Calculated properties

| Compound | Space group | Case | Method | Remark | Formation energy [eV/atom] | experiment |
|---|---|---|---|---|---|---|
| cassiterite (SnO2) | - | - | PBE | - | -1.4 | formation enthalpy -581 kJ/mol, or -2.01 eV/atom (tetragonal, 293 K) |
| InBN2 | P3m1, #156 | - | SevenNet-l3i5 (machine-learned potential) | - | 0.1 | - |
| Ge3Hf3N8 | Pm, #6 | - | LDA | - | -0.9 | - |
| ordered Sn0.25Si0.75O2 | P3m1, #156 | - | MACE-MPA-0+D3(BJ) (machine-learned potential) | - | -2.5 | - |
| ordered MgS0.5Se0.5 | P-4m2, #115 | - | LDA | - | -1.3 | - |
| monoclinic HfO2 | - | - | r2SCAN | doubtful: it includes the strain energy of another functional's geometry | -3.9 | formation enthalpy -1145 kJ/mol, or -3.955 eV/atom (298 K, Barin thermochemical tables) |
| VWC2 | Pmm2 | - | MACE-MPA-0 (machine-learned potential) | - | -0.2 | - |
| Ge4SnSeTe4 | R3m | - | LDA | - | -0.1 | - |
| Pt5InAl | P4/mmm, #123 | - | r2SCAN | - | -0.5 | - |
| AlNbC2 | P63mc, #186 | - | PET-OMAD-S (machine-learned potential) | - | 0.1 | - |
| NbNO5 | P4/nmm, #129 | - | MACE-MPA-0 (machine-learned potential) | - | -1.2 | - |
| Ti3Al3C5 | P63/mmc, #194 | - | rev-vdW-DF2 | doubtful: it includes the strain energy of another functional's geometry | -0.6 | - |
| ordered Ga0.5Al0.5N | R3m, #160 | - | PBEsol | doubtful: it includes the strain energy of another functional's geometry | -0.9 | - |
| CuInO2 | R3m, #160 | - | SevenNet-0 (machine-learned potential) | - | -0.9 | - |
| O1-NiO2 | - | - | vdW-DF2 | - | -0.9 | - |
| SnGeS2 | Pmn21 | - | TPSS | doubtful: it includes the strain energy of another functional's geometry | -0.4 | - |
| Zn2Sn2P3As | C2, #5 | - | PBEsol | - | -0.2 | - |
| MgZn2O3 | Imm2, #44 | - | PBE | doubtful: it includes the strain energy of another functional's geometry | -1.8 | - |
| PbSiSb2 | R3m | - | optB88-vdW | doubtful: it includes the strain energy of another functional's geometry | 0.3 | - |
| BaSrTi2O6 | Fm-3m | - | WC | doubtful: it includes the strain energy of another functional's geometry | -3.3 | - |
| Ba2BiNbO6 | Fm-3m, #225 | - | MACE-MPA-0 (machine-learned potential) | - | -2.6 | - |
| Sr2TiIrO6 | P4/mbm, #127 | - | PBE | - | -2.4 | - |
| HfMoCN | R3m, #160 | - | MACE-MPA-0 (machine-learned potential) | - | -0.8 | - |
| HfZrSn3S5Se5 | P3m1, #156 | - | PET-OMat-S+D3(BJ) (machine-learned potential) | - | -0.9 | - |
| Mg3B5C | Amm2, #38 | - | PBE | - | -0.1 | - |
| cubic Laves phase ErAl2 | - | - | MACE-MPA-0 (machine-learned potential) | - | -0.5 | - |
| ordered InSb0.5As0.5 | P-4m2, #115 | P-4m2 order with 22% unlike pairs | r2SCAN | doubtful: it includes the strain energy of another functional's geometry | -0.3 | - |
| Pd5PbSi | R3m, #160 | - | PBEsol | - | -0.3 | - |
| AuCuNiSn | Pmn21, #31 | - | MACE-MPA-0 (machine-learned potential) | - | -0.1 | - |
| TiVWGe6 | P2, #3 | - | r2SCAN | doubtful: it includes the strain energy of another functional's geometry | -0.1 | - |
| Au3Ag3Sn2 | P-6m2 | - | PBEsol | - | -0.1 | - |
| HfSiC2 | R3m, #160 | - | LDA | - | 0.0 | - |